Calculations on orthorhombic Sc$_{2}$Se$_{2}$Te [Immm] (pressure: 2 GPa) with LAK yield an atomic volume of 27 Å^3/atom.

Calculations on hexagonal AuAgCs$_{2}$Te$_{2}$ [P$\bar{6}$m2] ([0001] axis strained uniaxially by +0.5%) with PBEsol yield an atomic volume of 36 Å^3/atom.

Calculations on tetragonal CuCaBa [P4/nmm] with PBEsol yield an atomic volume of 32 Å^3/atom.

Calculations on NbAs [I41md] with HISS+SOC yield an atomic volume of 17 Å^3/atom. As measured, it has a volume of 17.39 Å³/atom (diffraction).

With PET-OMAD-S (machine-learned potential), we obtain for tetragonal ordered InP$_{0.8}$Sb$_{0.2}$ [I$\bar{4}$m2] (-1% equibiaxial strain in (001)) an atomic volume of 27 Å^3/atom.

Calculations on monoclinic Ba$_{2}$SbNbO$_{6}$ [C2/m] with MACE-MPA-0+D3(BJ) (machine-learned potential) yield an atomic volume of 16 Å^3/atom.

Calculations on orthorhombic B$_{3}$N$_{2}$P [C222] (pressure: 1.5 GPa) with PBEsol yield an atomic volume of 8 Å^3/atom.

With HSE06, we obtain for orthorhombic ZnTi$_{2}$N [Cmcm] an atomic volume of 13 Å^3/atom.

With PBEsol, we obtain for zinc-blende BP ([110] axis strained uniaxially by -2%) an atomic volume of 11 Å^3/atom. As measured, unstrained BP (F-43m) has a volume of 11.77 Å³/atom (diffraction).

With r2SCAN, we obtain for tetragonal Ti$_{2}$W$_{2}$Ta [I4/mmm] an atomic volume of 17 Å^3/atom.

Calculations on trigonal ordered In$_{0.5}$Ga$_{0.5}$As$_{0.75}$Sb$_{0.25}$ [P3m1] ([1$\bar{1}$00] axis strained uniaxially by -0.8%) with PET-OMAD-S (machine-learned potential) yield an atomic volume of 27 Å^3/atom.

Calculations on rhombohedral La$_{2}$MgGeO$_{6}$ [R$\bar{3}$] with LDA yield an atomic volume of 11 Å^3/atom.

With PBEsol, we obtain for LaFe2Ga2 [I4/mmm] an atomic volume of 17 Å^3/atom.

Calculations on rhombohedral MoNaCl$_{6}$ [R$\bar{3}$] ([0001] axis strained uniaxially by +1%) with OFR2 yield an atomic volume of 24 Å^3/atom.

With PBEsol, we obtain for CaGe2Ir2 [I4/mmm] an atomic volume of 18 Å^3/atom.

Calculations on orthorhombic PdY [Cmcm] with LDA yield an atomic volume of 21 Å^3/atom.

With r2SCAN, we obtain for cubic ZnCuRhAu [F$\bar{4}$3m] an atomic volume of 14 Å^3/atom.

Calculations on orthorhombic BiAuOTe [Cmme] (pressure: 3 GPa) with HSE06 yield an atomic volume of 21 Å^3/atom.

With PET-MAD-S 1.6 (machine-learned potential), we obtain for tetragonal ZnCaSr [P4/nmm] an atomic volume of 34 Å^3/atom.

Calculations on hexagonal ordered Ta$_{0.5}$Nb$_{0.5}$Te [P$\bar{6}$2m] with HSE12 yield an atomic volume of 21 Å^3/atom.

With SevenNet-0 (machine-learned potential), we obtain for tetragonal NbV$_{2}$ZrN$_{4}$ [P4/mmm] (remark: not the ground state) an atomic volume of 10 Å^3/atom.

Calculations on orthorhombic BiAgSBr$_{2}$ [Cmcm] with r2SCAN yield an atomic volume of 27 Å^3/atom.

With PBEsol, we obtain for Rh2Fe3 [I4/mmm] an atomic volume of 13 Å^3/atom.

With PBEsol, we obtain for monoclinic CoPdNiCs$_{2}$S$_{4}$ [C2/m] an atomic volume of 24 Å^3/atom.